Calculated properties

Compound; Space group; System; measured; Method; Remark; Result
VTiO4; Pmn21; -; -; PBEsol; -; "mean density of states in a window of roughly ±0.4 eV centred on E_F 0.347 states/eV per atom; spin polarization near the Fermi level 85.58 %; largest single-site spin moment (m_max) 0.764 μ_B"
Si; Pm-3m; -; Si (Fd-3m): density 2.3 g/cm³ (298 K, rounded value); PBE; -; "crystallographic density D_x 2.873 g/cc; mean distance to the closest neighbouring atom 2.532 Å; lattice parameter a 2.532 Å; average Si-site bond length (6 nearest neighbors) 2.532 Å"
RuSi2; Fm-3m; -; -; RPBE; -; average volume per atom 15.6 Å3/atom
TaCo3; R-3m; at 10 GPa; -; PBEsol; -; volume change -3.323 %
Y2O3; Pccn; -; -; r²SCAN; -; total-energy difference E − E_P42/mcm -179.0 meV per atom
spinel-type AlFe2O4; -; +0.75% biaxial strain in the (111) plane; unstrained AlFe2O4 (Fd-3m): a = 8.31 Å (powder XRD); PBEsol; -; "lattice parameter a 8.280 Å; crystallographic density D_x 4.744 g/cc; mean distance to the closest neighbouring atom 1.872 Å; minimum first-shell coordination distance d_min of O 1.792 Å; largest O–ligand distance in the first coordination shell 1.796 Å; ε_⊥ (normal to the (111) plane) -0.742 %"
ordered Sn0.125Si0.875C; R3m; +1% biaxial strain in the (0001) plane; -; PBE+D3; -; hole eff. mass (directional harmonic avg.) 0.624 mₑ
CuO; P42/mmc; -; CuO (monoclinic, C2/c): density 6.4 g/cm³ (298 K); PBE; -; "lattice parameter a 2.944 Å; c-axis lattice parameter 5.160 Å; crystallographic density D_x 5.907 g/cc; mean distance to the closest neighbouring atom 1.957 Å; minimum first-shell coordination distance d_min of O 1.957 Å; largest O–ligand distance in the first coordination shell 1.957 Å"
rutile GeO2; P42/mnm; -1% biaxial strain in the (100) plane; "unstrained GeO2 (P42/mnm): electronic permittivity 4.1 (in the basal plane); unstrained GeO2 (crystalline, 6-coordinated Ge, P42/mnm): refractive index 2.016 (at 589 nm, mean over crystal directions if anisotropic)"; PBE; -; "softest optical mode frequency at q = 0 (negative if unstable) 153.4 cm^-1; mean electronic dielectric constant ε_∞ 4.482; directionally averaged long-wavelength refractive index 2.117"
Ba3Ru2O7; I4/mmm; +2% uniaxial strain along [001], other dimensions held; -; PBEsol; -; "spin polarization near the Fermi level -4.08 %; E_strained − E_unstrained 2.767 meV per atom; longitudinal stress in uniaxial tension (+) or compression (−) 3.737 GPa"
NbTiPb2O6; P4/mmm; -; -; r²SCAN; -; average volume per atom 12.8 Å3/atom
Ag2Sb; P4/nmm; -; -; LDA; -; mean density of states in a window of roughly ±0.2 eV centred on E_F 0.359 states/eV per atom
NiPd2PtSi4; Pm; +1% uniaxial strain along [010]; -; PBE; -; calculated band-gap energy 0.00 eV
CdGeSb2Se5; P3m1; -1% biaxial strain in the (0001) plane; -; rev-vdW-DF2; -; ε_⊥ (normal to the (0001) plane) 1.056 %
ZrHf2SiO8; P2; -; -; PBE+U; doubtful; hole eff. mass (directional harmonic avg.) 3.323 mₑ
SrIBr; P4/nmm; -; SrIBr (Pnma): optical gap 5.7 eV (78 K); GW (G₀W₀@PBE); -; calculated band-gap energy 4.80 eV
ordered Hf0.75Zr0.25O2; P-4m2; -; -; PBE0; -; calculated band-gap energy 6.86 eV
L12 Pt3Ni; Pm-3m; -; -; r²SCAN; not the ground state; "mean density of states in a window of roughly ±0.2 eV centred on E_F 1.353 states/eV per atom; spin polarization near the Fermi level -45.52 %; largest single-site spin moment (m_max) 1.065 μ_B"
ordered BaHf0.5Zr0.5O3; P4/mmm; -; -; MACE-MPA-0 (machine-learned potential); -; "c44 82.81 GPa; Poisson's ratio (Hill) 0.254; longitudinal acoustic velocity (polycrystalline average) 6.265 km s⁻¹; v_t (polycrystal) 3.599 km s⁻¹; Debye temperature from elastic wave velocities 481.0 K"
alpha-Si3N4; P31c; -1% biaxial strain in the (0001) plane; unstrained Si3N4 (α, P31c): a = 7.748, c = 5.618 Å (298 K), density 3.2 g/cm³ (ceramic, hot pressed); PBE; -; "lattice parameter a 7.731 Å; c-axis lattice parameter 5.692 Å; crystallographic density D_x 3.163 g/cc; mean distance to the closest neighbouring atom 1.733 Å; minimum first-shell coordination distance d_min of N 1.728 Å; largest N–ligand distance in the first coordination shell 1.756 Å"
Ca3AsSb; Pm-3m; -2.4% uniaxial strain along [110]; -; PBEsol; without LO-TO splitting; ω_max(Γ) 327 cm^-1
ZnSiCl6; R-3; -; -; PBE; -; calculated band-gap energy 2.22 eV
NiCoSi4; R-3m; -1% biaxial strain in the (10-10) plane; -; CHGNet 0.3.0 (machine-learned potential); -; "E_strained − E_unstrained 0.843 meV per atom; average in-plane stress (σ_xx + σ_yy)/2 (tensile > 0) -0.525 GPa"
GaAl2As3; Imm2; -; -; LDA; doubtful; electron band mass 0.32 mₑ